orthorhombic Al₂Ru (Fddd) (-2% (001) biaxial strain) was studied in PET-MAD-S 1.6 (machine-learned potential), where its energy difference ΔE with respect to the unstrained lattice equals 12.15 meV/atom and its average in-plane stress (tensile positive) equals -7.421 GPa.
Within optB88-vdW, orthorhombic Pb₃SSe₂SnTe (Pmm2) (uniaxial strain ε = +2% along [100]) is found to have an energy difference ΔE with respect to the unstrained lattice of 2.001 meV/atom and an axial stress under uniaxial loading (tensile positive) of 1.009 GPa.
monoclinic Ga₄Ge₃P₄Si (Cm) was studied in HSE06 (remark: doubtful), where its CBM effective mass equals 0.27 m₀.
In2Al3P5 (Imm2) was studied in PBEsol, where its lowest zone-centre optic mode frequency (negative when imaginary) equals 60.27 1/cm, its mean electronic dielectric constant ε∞ equals 9.271, its mean κ_lat (T = 300 K) equals 24.16 W/m·K, its κl,avg (300 K, no isotope scattering) equals 24.20 W/m·K and its mean long-wavelength refractive index equals 3.045.
Within r2SCAN, tetragonal AuPdZn (I4mm) is found to have an electronic DOS in a window of about ±0.2 eV centered on the Fermi energy of 0.288 states/eV per atom and an average vF of 9.148 10⁵ m/s.
Within r2SCAN+D4, orthorhombic alumina (Al₂O₃) (Pbcn) is found to have a mean atomic volume of 8.3 Å³/atom. In the lab, Al2O3 (R-3c) shows a volume of 8.53 Å³/atom (diffraction).
rhombohedral BNbS (R-3m) was studied in r2SCAN+D3(BJ), where its lowest zone-centre optic mode frequency (negative when imaginary) equals 138.7 1/cm.
YHfPt4Si2 (P-6m2) (on the lattice of YHfPt4Ga2) was studied in PBEsol, where its electronic DOS in a window of about ±0.2 eV centered on the Fermi energy equals 0.187 states/eV per atom.
AlGeP (P3m1) was studied in PBEsol, where its mean atomic volume equals 21.3 Å³/atom.
orthorhombic Ba₂Ge₄Pt₂SbSn (Amm2) was studied in PET-OMAD-S (machine-learned potential), where its formation enthalpy equals -0.68 eV per atom.
tetragonal Au₂CuSbSe₄ (I-4) was studied in PBEsol, where its electronic DOS in a window of about ±0.4 eV centered on the Fermi energy equals 0.438 states/eV per atom, its modulus of rigidity (Hill average) equals 13.63 GPa, its modulus of elasticity (Hill average) equals 38.33 GPa, its largest normal-mode wavenumber at the simulation cell's Brillouin-zone center equals 199.5 1/cm, its VRH Poisson's ratio equals 0.406 and its vL (polycrystal) equals 3.386 km/s.
Within HSE06, BaMgAg2V2O8 (P-3) (remark: without LO-TO splitting) is found to have a top zone-centre optical mode of 911 1/cm.
Within r2SCAN, orthorhombic O₄WY (Cmmm) is found to have a mean atomic volume of 13.0 Å³/atom.
Pb5Hg2S6Se (Imm2) was studied in PBEsol, where its mean atomic volume equals 32.3 Å³/atom.
SrCu2Ge (R-3m) was studied in r2SCAN, where its electron-phonon resistivity at 300 K equals 22.0 micro-ohm cm.
PtAu5 (Cmmm) was studied in r2SCAN+SOC, where its electronic DOS in a window of about ±0.2 eV centered on the Fermi energy equals 0.320 states/eV per atom.
Within HSE06, orthorhombic AgS₃SrY (Cmcm) is found to have a computed energy band gap of 2.68 eV.
tetragonal AuP₂Y (I-4m2) was studied in SOGGA11, where its formation enthalpy equals -0.84 eV per atom.
tetragonal F₄NaSc (P4/mmm) was studied in MS-PBEl, where its computed direct gap Eg,dir equals 5.913 eV.
CdPSe3 (R-3) was studied in LDA (remark: without LO-TO splitting), where its top zone-centre optical mode equals 455 1/cm.
Within LDA, cubic barium telluride (BaTe) (Pm-3m) ((001)-plane biaxial strain: -1.5%, cell clamped out of plane) is found to have a computed direct gap Eg,dir of 0.847 eV.
rhombohedral Ca₃S₄Sb₂Te₂ (R-3m) ((0001)-plane biaxial strain: +1.5%, cell clamped out of plane) was studied in MACE-MPA-0+D3(BJ) (machine-learned potential), where its lowest zone-centre optic mode frequency (negative when imaginary) equals 26.47 1/cm.
Within HSE06, monoclinic Cd₃Se₃TeZn (Cm) is found to have a formation enthalpy of -0.72 eV per atom.
In2SeI4 (I4/mmm) was studied in DD-r2SCANH, where its computed direct gap Eg,dir equals 2.399 eV.